Formula  Space group  Case  lab value  Method  Remark  Result
PdTiMg  P4/nmm  neutral Pd on the Ti site, 54-atom cell  -  MS0  -  average DOS within approximately ±0.4 eV of the Fermi level 0.544 states/eV per atom
Ni3Pd2GeSi3  Amm2  (010)-oriented surface, 5.4 Å film  -  vdW-DF3-opt2  -  workfunction 5.08 eV
MoZr2HfC4  R3m  (11-20)-oriented surface, 4.8 Å film  -  HSE06  doubtful: it includes the strain energy of another functional's geometry  γ_surf 3.43 J/m^2
ZnNiCoGe  F-43m  (110)-oriented surface, 6.0 Å film  -  r2SCAN  -  mean nearest-neighbour distance 2.447 Å; film thickness measured between the outermost atomic centers 4.484 Å; closest atom–atom distance 2.392 Å
MnV2Br6  C2/m  freestanding sheet, 1 layer  -  r2SCAN+rVV10  not the ground state  E_f -1.41 eV atom⁻¹
δ-Al3Pd2  -  Ag replacing Pd, 8.33% Ag  -  r2SCAN+rVV10  -  average DOS within approximately ±0.4 eV of the Fermi level 0.218 states/eV per atom
LaIrAl3  I4mm  (100) surface, 8.6 Å film  -  BLYP  -  theoretical energy band gap 0.00 eV
BiYLa  P4/nmm  -  -  HSE06  -  theoretical energy band gap 0.00 eV
ordered MoSe1.5Te0.5  R3m  -  MoSe1.5Te0.5 (alloy, P63/mmc): optical gap 1.42 eV (1 layer, photoluminescence peak)  DD-PBE0  -  theoretical widest gap in the density of states around EF 0.938 eV; theoretical HOMO-LUMO gap 0.938 eV
ScAg3Al2  P63/mmc  Nb substituting for Sc, 1 in 6  -  PBEsol  -  average DOS within approximately ±0.4 eV of the Fermi level 0.441 states/eV per atom
SnSi8C  R3m  (11-20)-oriented surface, 3.8 Å film  -  r2SCAN  -  IP 5.21 eV
Bi2In3Ca  C2/c  -  -  WC  doubtful: it includes the strain energy of another functional's geometry  E_f -0.27 eV atom⁻¹
ZrVCN  R-3m  -  -  PBEsol  -  lowest optical-branch frequency at the BZ center (negative for an imaginary mode) 98.34 cm-1
Al3Ga2In2As7  Cm  neutral Ga on the Al site (site 3 of 3), 56-atom cell  -  HSE06  -  theoretical widest gap in the density of states around EF 1.122 eV; theoretical HOMO-LUMO gap 1.122 eV
AuNbHf  P4/nmm  -  -  LDA  -  average DOS within approximately ±0.2 eV of the Fermi level 0.796 states/eV per atom
SnHf2Pb3O9  P3m1  neutral vacancy on the Hf sublattice (site 2 of 2), 30-atom cell  -  HSE06  doubtful: the moment doesn't fit the electron count, so bands are partly filled on this k-mesh  theoretical widest gap in the density of states around EF 1.886 eV; theoretical HOMO-LUMO gap 0.000 eV; net spin magnetization integrated over the cell 2.5 μB; highest spin magnetic moment among all atomic sites 0.748 μB